Q: What does SevenNet-0 (machine-learned potential) give for the P_C defect in triclinic Zr3CN2 in P-1, #2 (substitution level 1/4)?
A: The substitution energy is 0.7 eV.

Q: What does PET-MAD-S 1.6+D3(BJ) (machine-learned potential) give for rhombohedral HgZnSeTe in R3m, #160 (remark: without LO-TO splitting)?
A: The highest-frequency Γ mode without LO–TO splitting is 180 cm⁻¹.

Task: estimate the PET-MAD-S 1.6 (machine-learned potential) result for Ge substituting for As in SrCuNiAs2 in I-4m2 (1 in 10).
Answer: substitution energy 0.5 eV

Task: estimate the PBE+D3(BJ) result for monoclinic ordered HfSe1.5S0.5 in Cm, #8 (remark: doubtful).
Answer: me* 0.44 m0

Task: estimate the PBEsol result for the Ge_P defect in trigonal Ga2NP in P3m1, #156 (substitution level 1/9).
Answer: a-axis length 3.490 Å, cell parameter along the c axis 5.907 Å, average bond length at the dopant site (4 nearest neighbors) 2.347 Å and ΔV_atom/V_atom 0.396 %

Q: What does rev-vdW-DF2 give for a sheet of Mn2P2As3Cl3 in P31m (2 layers)?
A: The cleaving energy is 0.5 J/m^2.

Q: What does PBEsol give for CsAg2Cl2Br in P21/m?
A: The compression modulus is 9 GPa.

Q: What does PBEsol give for tetragonal MgGeP2 in I-42d, #122?
A: The compression modulus is 69 GPa.

Task: estimate the LDA result for the (001) surface of FeB-type TiSi in Pnma (5.0 Å film).
Answer: electron work function 4.5 eV

Task: estimate the SevenNet-l3i5 (machine-learned potential) result for tetragonal SiHfO4(100) in P4/nbm, #125 (5.0 Å slab).
Answer: surface energy per unit area 0.6 J/m^2

Task: estimate the PBEsol result for galena (PbS).
Answer: cell volume per atom 27 Å³ per atom
As measured, it has a volume of 26.06 Å³/atom (250 K, diffraction).

Q: What does r²SCAN give for monoclinic ordered FeGe0.5Si0.5(100) in P21, #4 (13.7 Å slab) (remark: doubtful: it includes the strain energy of another functional's geometry)?
A: The surface energy per unit area is 1.3 J/m^2.

Q: What does PET-OMAD-S (machine-learned potential) give for orthorhombic TiSnSe4 (titanium tin selenide) in Imma, #74?
A: The compression modulus is 36 GPa.

Task: estimate the r2SCAN+D3(BJ) result for the Ge_Si defect in tetragonal SiO2 in I4/mcm, #140 (substitution level 1/8).
Answer: a-axis length 5.599 Å, cell parameter along the c axis 4.751 Å, average bond length at the dopant site (4 nearest neighbors) 1.780 Å and ΔV_atom/V_atom 1.071 %

Q: What does SevenNet-0+D3(BJ) (machine-learned potential) give for a 2D sheet of tolbachite (CuCl2) (N = 3 layers)?
A: The cleaving energy is 0.2 J/m^2.

Task: estimate the WC result for the neutral V_Ga defect in rhombohedral InGaPAs in R3m, #160 (28 atoms per supercell, pure elements as reference) (remark: doubtful: it includes the strain energy of another functional's geometry).
Answer: defect formation energy 3.9 eV

Q: What does HSE06@PBE give for a (10-10) slab of trigonal AlGa5N6 (aluminum gallium nitride) in P31m, #157 (9.6 Å slab)?
A: The calculated E_gap is 3.2 eV.

Q: What does HSEsol give for a 2D sheet of GaSe (gallium selenide) (at an in-plane biaxial strain of -1%)?
A: The calculated largest Eg near the Fermi energy is 3.206 eV and the calculated HOMO-LUMO energy gap ΔEHL is 3.206 eV.

Task: estimate the PBEsol result for cubic Hg2MnReO6 (mercury manganese rhenium oxide) in Fm-3m, #225 (remark: not the ground state; doubtful: it includes the strain energy of another functional's geometry).
Answer: enthalpy of formation -1.0 eV per atom

Task: estimate the r²SCAN result for a sheet of CdPO3.
Answer: ionization energy 7.8 eV

Q: What does PBEsol give for cuprite-type Ag2O(111) (10.9 Å slab)?
A: The CBM depth below vacuum is 4.7 eV.

Task: estimate the optB86b-vdW result for tetragonal Li2MgZrO4 (lithium magnesium zirconium oxide) in I-4m2, #119 (remark: doubtful: it includes the strain energy of another functional's geometry).
Answer: enthalpy of formation -2.9 eV per atom

Task: estimate the r²SCAN result for a (100) slab of orthorhombic TiMoSi2 (titanium molybdenum silicide) in Pmn21, #31 (5.9 Å slab).
Answer: surface energy per unit area 2.0 J/m^2

Task: estimate the r2SCANh result for ScAlCTe in R3m.
Answer: calculated largest Eg near the Fermi energy 1.448 eV and calculated HOMO-LUMO energy gap ΔEHL 1.448 eV